elemental silicon (P2₁/m), under an applied pressure of 4 GPa by rVV10 => volume per atom 20.3 Å³ per atom; vs experiment: Si (Fd-3m) at ambient pressure: volume = 20.02 Å³/atom (diffraction)